DFT results

r2SCAN meta-GGA predicts that AgCdInLu (F$\bar{4}$3m) has a volume of 21.2 Å³/atom.
r2SCAN meta-GGA predicts that F$_6$Li$_2$Si (P$\bar{3}$1m) (nonmagnetic calculation) has a volume of 9.0 Å³/atom.
r2SCAN meta-GGA gives Be$_2$CaGe$_2$ (I4/mmm) a volume of 16.0 Å³/atom. Experimentally, Be2CaGe2 (P4/nmm) has a volume of 16.03 Å³/atom (diffraction).
r2SCAN meta-GGA predicts that Br$_2$Sr (P$\bar{3}$m1) has a volume of 38.9 Å³/atom. Measurements on Br2Sr (P4/n) find a volume of 32.08 Å³/atom (diffraction).